Calculated properties

In the lab, MoMgBa2O6 (Fm-3m) shows a band gap of 2.7 eV (powder, diffuse reflectance). We ran DFT-HSE06 on double perovskite MoMgBa₂O₆ and found that its calculated E_g is 3.46 eV.
We ran DFT-r2SCAN on monoclinic CaAm₂B₂O₆ [C2/m, #12] and found that its nearest-neighbour bond length d(B–O) is 1.37 Å, its nearest-neighbour bond length d(Ca–O) is 2.31 Å and its nearest-neighbour bond length d(Am–O) is 2.60 Å.
We ran DFT-r2SCAN on cubic W₂VTa [Fm3̄m, #225] and found that its ε_2^inter(0.5 eV) is 41, its ε_2^inter(0.75 eV) is 25, its ε_2^inter(1 eV) is 19, its ε_2^inter(1.25 eV) is 20, its ε_2^inter(1.5 eV) is 24 and its ε_2^inter(2 eV) is 23.
When tetragonal AgAcS₂ [P4̄2₁m, #113] is calculated with r2SCAN+rVV10, the distance to the convex hull is 94 meV per atom, the atomization energy per atom is 4.88 eV per atom, the volumetric mass density is 6.19 g/cm^3 and the SOC-corrected formation energy is -1.588 eV per atom.